Calculations on Al2PSb (P4/mmm) with GGA-PBEsol yield a density of 4.336 g/cm³, a mean distance to the nearest neighbour of 2.696 Å, a lattice constant a of 3.832 Å, a lattice constant c of 5.391 Å and a mean distance from the Al site to its 6 nearest neighbours of 2.705 Å. With GGA-PBEsol, we obtain for Hf5GaSn3 (#193) a computed band gap of 0.0 eV. With GGA-PBEsol, we obtain for Cu4AlSi (#187) (in the unit cell of Ni4AlSi) a density of states within about 0.2 eV of the Fermi level of 0.252 states/eV per atom. Calculations on TiO2 (#205) (in the unit cell of SnO2) with GGA-PBE yield a lowest optical phonon at the zone centre (negative if imaginary) of -380.4 cm⁻¹. Calculations on YAlN2 (#123) with GGA-PBEsol yield a density of 5.003 g/cm³, a mean distance to the nearest neighbour of 2.277 Å, a lattice constant a of 3.239 Å, a lattice constant c of 4.554 Å and a mean distance from the Al site to its 6 nearest neighbours of 2.286 Å. Calculations on CdHgTe2 (#160) with r2SCAN meta-GGA yield a formation energy of -0.4 eV/atom. With PET-OMat-S+D3(BJ) (machine-learned potential), we obtain for GeSi2O6 (#21) (under 8 GPa pressure) a volume of 14 Å³/atom. With GGA-PBEsol, we obtain for inverse perovskite Yb3SnO a density of states within about 0.2 eV of the Fermi level of 0.693 states/eV per atom. Calculations on Ta3NbC2 (#6) with MACE-MPA-0 (machine-learned potential) yield a volume of 14 Å³/atom. With GGA-PBE, we obtain for In3PSb2 (I-4m2) (+1.5% biaxial strain in the (001) plane) a lowest optical phonon at the zone centre (negative if imaginary) of 36.52 cm⁻¹. Calculations on BaYAgCuO5 (#99) ((001) plane strained biaxially by +1%) with GGA-PBE (remark: doubtful) yield a density of states within about 0.2 eV of the Fermi level of 0.425 states/eV per atom. With GGA-PBE, we obtain for GdCuAl (#186) (in the unit cell of GdCuSn) a magnetic moment of 2.5 μB/atom. Experiment gives unstrained GdCuAl (Fe2P type, P-62m) a saturation moment per atom of 2.33 μB (printed per rare-earth atom). Calculations on NbAs2 (#12) with GGA-PBEsol yield a volume of 18 Å³/atom. When it is measured, the volume is 18.01 Å³/atom (295 K, diffraction). Calculations on RuCo3Si8 (#166) (uniaxially strained by -1.2% along [1-100]) with GGA-PBE yield a mean transverse strain of 0.437 %. With AM05, we obtain for Al3InP4 (Amm2) (+2.25% uniaxial strain along [100]) an energy relative to the unstrained cell of 3.920 meV/atom and a uniaxial stress, positive in tension of 2.480 GPa. With r2SCAN meta-GGA, we obtain for rutile SnO2 (#136) ((110) plane strained biaxially by -0.75%) a strain normal to the (110) plane of 0.294 %. Calculations on TiTaRu4 (F-43m) with rSCAN yield a density of states within about 0.2 eV of the Fermi level of 1.230 states/eV per atom. Calculations on Zn3InGaO6 (R3m) (+2.4% uniaxial strain along [1-100]) with GGA-PBEsol yield a hole mass (harmonic mean over directions) of 0.919 m_e, an energy relative to the unstrained cell of 3.018 meV/atom and a uniaxial stress, positive in tension of 3.469 GPa. Calculations on LiAgClBr (P4/mmm) (+2.4% biaxial strain in the (100) plane) with GGA-PBEsol yield a volume of 21 Å³/atom. With SevenNet-0 (machine-learned potential), we obtain for Ca3HgCu2O6 (#10) (remark: without LO-TO splitting) a highest zone-center phonon of 797 cm-1. Calculations on CrNbCSi (#160) with MACE-MPA-0 (machine-learned potential) yield an elastic constant C44 of 80.40 GPa, a Poisson's ratio (Hill average) of 0.315, a longitudinal speed of sound in a polycrystal of 6.468 km/s, a transverse speed of sound in a polycrystal of 3.362 km/s and an elastic Debye temperature of 483.2 K. With r2SCAN meta-GGA, we obtain for CsK (#221) a lattice constant a of 5.814 Å, a density of 1.453 g/cm³, a mean distance to the nearest neighbour of 5.035 Å, a shortest distance from Cs to its first shell of neighbours of 5.035 Å and a longest distance from Cs to its first shell of neighbours of 5.035 Å. Calculations on AuCuSn2 (#156) with GGA-PBEsol yield a volume of 20 Å³/atom. With rev-vdW-DF2, we obtain for TaN (P63/mmc) a lowest optical phonon at the zone centre (negative if imaginary) of 120.4 cm⁻¹.